DFT results

- monoclinic LaVO4, geometry optimized with r2SCAN: CAM-B3LYP calculated minimum vertical gap between the valence and conduction bands 8.49 eV
- marcasite-type OsP2 [Pnnm]: r²SCAN+D3 calculated minimum vertical gap between the valence and conduction bands 1.23 eV
- YCd4O(BO3)3 [Cm]: revTPSS calculated minimum vertical gap between the valence and conduction bands 2.25 eV
- Tl4PbTe3 [I4/mcm]: HSE06, corrected for spin-orbit coupling calculated minimum vertical gap between the valence and conduction bands 0.08 eV [experimental value: band gap 0.19 eV (tetragonal, single crystal, ellipsometry / UV-vis diffuse reflectance)]